Task: estimate the MACE-MPA-0 (machine-learned potential) result for BaCaHf2O6 (P4/mmm).
Answer: K0 164 GPa

Q: What does PBEsol give for HfNbCN (P4/mmm) (under biaxial strain of +0.5% in the (001) plane)?
A: The density of states within about 0.2 eV of the Fermi energy is 0.350 states/eV per atom, the Fermi velocity averaged over the Fermi surface is 8.019 10⁵ m/s, the strain energy per atom is 1.222 meV/atom and the mean biaxial stress (tension positive) is 3.630 GPa.

Task: estimate the HSE06@PBE result for I2O5 (P2_1/c).
Answer: calculated band gap 4.0 eV

Q: What does WC give for Ni3Cu3Sn2 (R3m) (at 4.5 gigapascals)?
A: The density of states within about 0.2 eV of the Fermi energy is 0.448 states/eV per atom.

Q: What does revPBE give for Cs2MnS2 (Ibam)?
A: The formation energy from the elements is -1.2 eV/atom.

Task: estimate the r2SCAN result for InGa3Al2P6 (Cm).
Answer: average distance from the P site to its 4 nearest neighbors 2.397 Å

Task: estimate the r2SCAN+D3(BJ)-ATM result for AlNbO4 (Pbcn).
Answer: formation energy from the elements -3.1 eV/atom

Q: What does PBE give for Na2PbO2 (C2/c)?
A: The electron effective mass is 0.82 m0.

Q: What does PBE give for Cu2SeSO8 (Amm2)?
A: The calculated band gap is 0.5 eV.

Q: What does LDA give for PbGeO2 (P4mm)?
A: The K0 is 54 GPa.

Q: What does MACE-MPA-0 (machine-learned potential) give for Co2MoVP4 (P-6m2) (-1.5% uniaxial strain along [0001])?
A: The strain energy per atom is 2.363 meV/atom and the longitudinal stress in uniaxial tension (+) or compression (−) is -3.950 GPa.

Q: What does PBEsol give for ordered MgSe0.75Te0.25 (P3m1) (uniaxial strain ∥ [1-100]: +1.6%, transverse dimensions constant)?
A: The strain energy per atom is 1.359 meV/atom and the longitudinal stress in uniaxial tension (+) or compression (−) is 1.014 GPa.

Q: What does PBE give for marcasite FeS2 (Pnnm) (+0.8% uniaxial strain along [001])?
A: The unit cell dimension a is 4.424 Å, the lattice constant b is 5.407 Å, the c-axis length is 3.417 Å, the theoretical density is 4.873 g/cc, the avg. NN distance rNN is 2.227 Å and the shortest bond length from S to its first coordination sphere is 2.227 Å.
In experiments on FeS2 (marcasite, Pnnm), a = 4.447, b = 5.429, c = 3.385 Å (single crystal, 160 K, Pnnm setting, single-crystal X-ray diffraction, on the paper's own axes). In experiments on unstrained FeS2 (marcasite, Pnnm), the density is 4.9 g/cm³.

Q: What does PBEsol give for ordered HgSe0.75Te0.25 (Pmm2)?
A: The unit cell dimension a is 4.413 Å, the lattice constant b is 8.836 Å, the c-axis length is 6.225 Å, the theoretical density is 7.981 g/cc and the avg. NN distance rNN is 2.681 Å.

Q: What does LAK give for SnSi5C2Ge4 (Pm) (remark: doubtful)?
A: The density of states within about 0.4 eV of the Fermi energy is 0.167 states/eV per atom.

Task: estimate the PET-OMat-S (machine-learned potential) result for BaTi2HfO6 (R3).
Answer: arithmetic mean of the Voigt and Reuss shear moduli 53.10 GPa, VRH Young's modulus 141.4 GPa, elastic stiffness coefficient c11 249.1 GPa, elastic stiffness coefficient c12 111.6 GPa, elastic stiffness coefficient c13 91.53 GPa and elastic stiffness coefficient c33 190.1 GPa

Task: estimate the PBEsol result for w-BN (P6_3mc) (under uniaxial strain of +1.5% in the [0001] direction).
Answer: unit cell dimension a 2.540 Å, c-axis length 4.268 Å, theoretical density 3.455 g/cc, avg. NN distance rNN 1.561 Å, shortest bond length from N to its first coordination sphere 1.561 Å and distance from N to its farthest first-shell neighbor 1.599 Å
In experiments on unstrained BN (w-BN, P63mc), a = 2.55, c = 4.213 Å (298 K, X-ray structural analysis). In experiments on unstrained BN (w-BN, wurtzite-like, P63mc), the density is 3.49 g/cm³.

Q: What does PBE give for HfTiZr2Se8 (I-42m) (remark: without LO-TO splitting)?
A: The highest-frequency Γ mode without LO–TO splitting is 274 1/cm.

Q: What does GLLB-SC give for BiSeCl (Pnma)?
A: The electron effective mass is 0.39 m0.

Q: What does PBEsol give for HfZr2VSe8 (R3m) (at 4 gigapascals)?
A: The spin polarization P close to the Fermi level is 27.06 % and the max. atomic spin moment ms is 1.575 μB.

Q: What does PW91 give for rock-salt NaF (Fm-3m)?
A: The cell volume per atom is 13 Å^3/atom.
In the lab, it shows a volume of 12.49 Å³/atom (341 K, diffraction).

Q: What does r2SCAN give for Cs3LiCrO4 (C2/c)?
A: The max. atomic spin moment ms is 2.060 μB.

Q: What does GLLB-SC give for Ge3SiO8 (P2)?
A: The electron effective mass is 0.32 m0.

Q: What does revPBE+D3(BJ) give for ordered AlSe0.25S0.75 (P3m1)?
A: The formation energy from the elements is -0.8 eV/atom.